{"compound": "Heusler Ni2MnSn", "space_group": "Fm-3m", "method": "r2SCAN", "magnetic moment [μB/atom]": 1.1, "experimental value": "saturation moment per atom = 1.012 μB (saturation magnetisation)"}
{"compound": "L11 CuNi", "method": "LDA", "magnetic moment [μB/atom]": 0.0}
{"compound": "triclinic CuH4NiO4", "space_group": "P-1", "method": "HSE06", "magnetic moment [μB/atom]": 0.3}
{"compound": "hexagonal Co10TiCa", "space_group": "P6/mmm", "method": "PBE", "remark": "doubtful", "magnetic moment [μB/atom]": 1.2}
{"compound": "orthorhombic FeBaF4", "space_group": "Cmc2_1", "method": "r2SCAN", "magnetic moment [μB/atom]": 0.0}
{"compound": "orthorhombic CaMnO3 (calcium manganite)", "space_group": "Pnma", "system": "FM", "method": "LDA", "magnetic moment [μB/atom]": 0.6}
{"compound": "tetragonal Ga4Eu", "space_group": "I4/mmm", "system": "+4.5% (001) biaxial strain", "method": "LAK", "magnetic moment [μB/atom]": 1.4, "experimental value": "unstrained Ga4Eu (I4/mmm): saturation moment per atom = 1.38 μB (single crystal, in a saturating field, saturation magnetization)"}
{"compound": "tetragonal NiCoC2", "space_group": "P4/mmm", "method": "PBEsol", "magnetic moment [μB/atom]": 0.2}
{"compound": "monoclinic MnMo3N4", "space_group": "P2/m", "method": "PBE", "magnetic moment [μB/atom]": 0.2}
{"compound": "trigonal Co2RuMnSi2", "space_group": "P-3m1", "method": "LDA", "magnetic moment [μB/atom]": 0.8}
{"compound": "tetragonal MnSr2O3Cl", "space_group": "P4/nmm", "system": "(100)-layered antiferromagnetic order", "method": "rSCAN", "magnetic moment [μB/atom]": 0.0}
{"compound": "orthorhombic Ni8CoFe2Mn", "space_group": "Pmm2", "method": "LDA", "magnetic moment [μB/atom]": 1.3}
{"compound": "CoNi6Cu", "space_group": "P4/mmm", "method": "optB88-vdW", "magnetic moment [μB/atom]": 0.6}
{"compound": "K6MnO4", "space_group": "P63mc", "system": "spins ferromagnetic", "method": "r2SCAN", "magnetic moment [μB/atom]": 0.5}
{"compound": "trigonal NiPtCo", "space_group": "P3m1", "method": "PW91", "magnetic moment [μB/atom]": 0.9}
{"compound": "tetragonal VPbO3", "system": "(001)-layered antiferromagnetic order", "method": "PBEsol", "magnetic moment [μB/atom]": 0.0}
{"compound": "CoNi", "space_group": "R-3m", "method": "BLYP", "magnetic moment [μB/atom]": 1.1, "experimental value": "Co0.5Ni0.5 (alloy, fcc, Fm-3m): saturation moment per atom = 1.173 μB (298 K)"}
{"compound": "GdCuPb", "space_group": "P63/mmc", "method": "PBE", "magnetic moment [μB/atom]": 2.4}
{"compound": "tetragonal AlNi3Pd3Fe", "space_group": "P-4m2", "method": "PBEsol", "magnetic moment [μB/atom]": 0.6}
{"compound": "cubic Mn2ZnSe4", "space_group": "Fd-3m", "system": "-1.5% (001) biaxial strain", "method": "PBE", "magnetic moment [μB/atom]": 1.1}
{"compound": "rhombohedral Co7Mo3W3", "space_group": "R3m", "system": "fixed Nb3Mo3Co7 cell", "method": "r2SCAN", "magnetic moment [μB/atom]": 0.9}
{"compound": "TiZrVS6", "system": "sheet", "method": "LDA", "magnetic moment [μB/atom]": 0.1}
{"compound": "Mn4Al13Ge4", "space_group": "F-43m", "method": "PBE", "magnetic moment [μB/atom]": 0.1}
{"compound": "orthorhombic CuCo", "space_group": "Imma", "method": "PBEsol", "magnetic moment [μB/atom]": 0.8}
{"compound": "rhombohedral FeCoLuO4", "space_group": "R3m", "method": "PBE", "magnetic moment [μB/atom]": 1.1}
{"compound": "cubic NiTlCs2F6", "space_group": "Fm-3m", "system": "under an applied pressure of 10 GPa", "method": "PBEsol", "magnetic moment [μB/atom]": 0.1}
{"compound": "ReSeTe", "space_group": "P-6m2", "method": "rVV10", "magnetic moment [μB/atom]": 0.1}
{"compound": "lacunar spinel AlMo4S8", "space_group": "F-43m", "method": "PBE", "magnetic moment [μB/atom]": 0.0}
{"compound": "cubic Fe4HfSc", "space_group": "F-43m", "system": "+3% (110) biaxial strain", "method": "PBE", "magnetic moment [μB/atom]": 1.0}
{"compound": "hexagonal In4Ni2Pt2Lu", "space_group": "P6_3/mmc", "method": "PBE", "magnetic moment [μB/atom]": 0.0}
{"compound": "Sr2ZrRuO6", "space_group": "P4/mmm", "method": "r²SCAN+rVV10", "remark": "not the ground state", "magnetic moment [μB/atom]": 0.2}
{"compound": "monoclinic FePd", "space_group": "C2/m", "system": "fixed NiFe cell", "method": "PBE", "magnetic moment [μB/atom]": 1.5, "experimental value": "unstrained Fe0.5Pd0.5 (alloy, Fm-3m): saturation moment per atom = 1.604 μB"}